## Ag2 As2 Sr1 (space group #139)
MACE-MPA-0 (machine-learned potential) results
E$_{f}$: -0.47 eV atom⁻¹

## Ge1 Mo1 (space group #198), +1% equibiaxial strain in (001)
r²SCAN results
DOS within ~0.2 eV of E$_{F}$: 0.712 states/eV per atom

## C1 Sn3 (space group #156)
TPSS results
E$_{f}$: 0.46 eV atom⁻¹

## Bi1 Pt2 (space group #129), -0.5% equibiaxial strain in (100)
PET-OMAD-S (machine-learned potential) results
volume per atom: 19.2 Å³ per atom

## silicon(IV) oxide (space group #180)
GGA-PBEsol results
remark: doubtful
direction-averaged hole mass m$_{h}$ (harmonic mean): 2.839 m_0

## 3R-molybdenum(IV) selenide (space group #160), +1% equibiaxial strain in (0001)
rev-vdW-DF2 results
cell length a: 3.340 Å
c lattice constant: 19.33 Å
ρ$_{calc}$: 6.775 g/cc
nearest-neighbor distance averaged over all atoms: 2.546 Å
shortest Se–neighbor distance in the first coordination shell: 2.546 Å
largest Se–ligand distance in the first coordination shell: 2.547 Å
experiment: unstrained MoSe2 (2H, P63/mmc): density 6.9 g/cm³; unstrained MoSe2 (3-layer polytype, R3m): a = 3.292, c = 19.392 Å (powder)

## Mg2 Zn1 (space group #187)
revPBE results
calculated VBM–CBM gap: 0.00 eV

## In1 S6 Sr2 V1 (space group #25)
GGA-PBEsol results
cell length a: 4.385 Å
unit-cell edge length b: 8.344 Å
c lattice constant: 6.522 Å
ρ$_{calc}$: 3.711 g/cc
nearest-neighbor distance averaged over all atoms: 2.440 Å

## K6 O7 Si2 (space group #14), pressurized to 8 GPa
r²SCAN results
largest K–ligand distance in the first coordination shell: 2.885 Å
(V − V$_{0}$)/V$_{0}$: -11.98 %

## Cu1 Pt1 (space group #221)
GGA-PBE results
ρ$_{calc}$: 15.55 g/cc
nearest-neighbor distance averaged over all atoms: 2.618 Å
cell length a: 3.023 Å
smallest separation between any platinum atom and another atom: 2.618 Å
experiment: Cu1 Pt1 (hongshiite, R-3m): density 15.63 g/cm³

## defect chalcopyrite zinc gallium sulfide
PBE+D3(BJ) results
volume per atom: 20.5 Å³ per atom

## Ge8 S1 Se7 (space group #8)
rev-vdW-DF2 results
direction-averaged hole mass m$_{h}$ (harmonic mean): 0.378 m_0

## Al8 K1 Y1 (space group #12)
GGA-PBE results
DOS within ~0.2 eV of E$_{F}$: 0.285 states/eV per atom

## Ga2 In1 N3 (space group #119), +1% equibiaxial strain in (001)
GGA-PBEsol results
volume per atom: 12.7 Å³ per atom

## Fe1 K2 O3 Rb1 (space group #12)
PBE+U results
cell length a: 7.488 Å
unit-cell edge length b: 11.30 Å
c lattice constant: 6.670 Å
angle between the a and c axes of the conventional cell: 103.0 deg

## t-tellurium, +2% biaxial strain parallel to (0001), zero out-of-plane strain
GGA-PBE results
remark: without LO-TO splitting
top zone-centre optical mode: 132 cm⁻¹
experiment: unstrained Te (P3221): highest zone-centre phonon 141 cm⁻¹ (Raman at room temperature)